Computed values

r2SCAN0 gives ZrS2 (zirconium disulfide) [R-3m] (+1.5% (0001) biaxial strain) a calculated smallest direct gap of 3.270 eV.

LDA predicts that H2GaCl5 [P1] has a calculated smallest direct gap of 3.784 eV.

HISS predicts that HfTiSe4 [C2/m] (on the lattice of HfSnSe4) has a calculated smallest direct gap of 1.149 eV.

DD-RSH-CAM gives reidite (zirconium silicate) (at a pressure of 5 GPa) a calculated smallest direct gap of 7.732 eV.

LDA+SOC predicts that LaOBr (lanthanum oxybromide) [P4/nmm] (at a pressure of 0.5 GPa) has a calculated smallest direct gap of 3.247 eV. Experiment gives LaOBr (P4/nmm) at ambient pressure an optical gap of 5.35 eV (powder, diffuse reflectance edge).

HSE06 gives LuTl2InCl6 [R3] (at the lattice parameters of ScTl2InCl6) a calculated smallest direct gap of 4.208 eV.

HSEsol gives KY2BiO6 [R3] (at a pressure of 8 GPa) a calculated smallest direct gap of 3.383 eV.

HSE06 predicts that Sc2InAl3N6 [P-3m1] (+1.6% biaxial strain in the (0001) plane) has a calculated smallest direct gap of 3.355 eV, an energy relative to the unstrained cell of 8.707 meV/atom and a mean in-plane stress, positive in tension of 8.755 GPa.

HSE06+D3 gives CuC2N3 (copper(I) dicyanamide) [Cmcm] (+1% (010) biaxial strain) a calculated smallest direct gap of 4.090 eV, an energy relative to the unstrained cell of 0.093 meV/atom and a mean in-plane stress, positive in tension of 0.348 GPa.

PBEsol predicts that t-zirconia (-2% (100) biaxial strain) has a calculated smallest direct gap of 3.933 eV. Measurements on ZrO2 (tetragonal, P42/nmc) find a smallest direct gap of 5.87 eV (film, nanostructure, 5 nm layers in Al2O3 nanolaminate, Al2O3 absorption subtracted, optical transmission and reflection).

mBJ gives Si4C3Ge [I-42m] (-0.8% [001] uniaxial strain) a calculated smallest direct gap of 0.836 eV.

PBE0 gives HfAuIn [F-43m] (+1% biaxial strain in the (001) plane) a calculated smallest direct gap of 1.734 eV.